Calculated properties

Crystal & Symmetry & experiment & Method & Average volume per atom [Å^3/atom] \\
\hline
CaGaAs & Cmcm & - & r²SCAN & 23.5 \\
monoclinic magnesium vanadium cobalt antimonide (MgV2Co3Sb3) & Cc & - & r²SCAN & 16.4 \\
orthorhombic Y-Ni compound YNi & Cmcm & YNi (Pnma): volume 20.34 Å³/atom (diffraction) & r²SCAN & 20.1 \\
orthorhombic V-Ag-Au compound VAgAu4 & Pmmm & - & r²SCAN & 17.1 \\
rhombohedral yttrium nickel selenide (Y2Ni2Se) & R-3m & - & r²SCAN & 20.3 \\
YPd5P2 & Immm & - & r²SCAN & 16.2 \\
SrCrPu2N4 & Cmcm & - & r²SCAN & 15.3 \\
tetragonal scandium chromium indium carbide (Sc2CrInC) & P4/mmm & - & r²SCAN & 17.0 \\
trigonal FeTiAsO6 & P-31c & - & r2SCAN+U & 10.0 \\
monoclinic Cs6I3Br2F & C2/m & - & r2SCAN+rVV10 & 46.6 \\
tetragonal Ca-La compound Ca5La & P4/mmm & - & r²SCAN & 42.6 \\
monoclinic Cr-Mn compound Cr4Mn & C2/m & - & r²SCAN & 13.5 \\
cubic Pd3BBi & Pm-3m & - & r²SCAN & 16.0 \\
monoclinic La6As3P2O & C2/m & - & r2SCAN+rVV10 & 26.7 \\
monoclinic LiSbSiO5 & C2/c & - & r²SCAN & 11.6 \\
La3PSe2 & C2/m & - & r2SCAN+rVV10 & 27.9 \\
tetragonal La-Pd-Ga compound La2PdGa7 & P-4m2 & - & r²SCAN & 19.9 \\
trigonal rubidium silver beryllium fluoride (Rb3AgBe2F8) & P-3m1 & - & r²SCAN & 15.8 \\
CaMgAu6 & P4/mmm & - & r²SCAN & 18.5 \\
rhombohedral sodium lithium manganese hydride (NaLi2MnH6) & R3 & - & r²SCAN & 9.0 \\
orthorhombic Sr-Ga compound Sr6Ga5 & Immm & - & r²SCAN & 32.0 \\
monoclinic ordered Hf0.5Zr0.5Se3 & Pm & - & r2SCAN+rVV10 & 23.8 \\
LaNiZr2N4 & Cmcm & - & r²SCAN & 12.8 \\
monoclinic bismuth telluride & C2/m & Bi2Te3 (R-3m): volume 33.87 Å³/atom (diffraction) & r2SCAN+rVV10 & 34.6 \\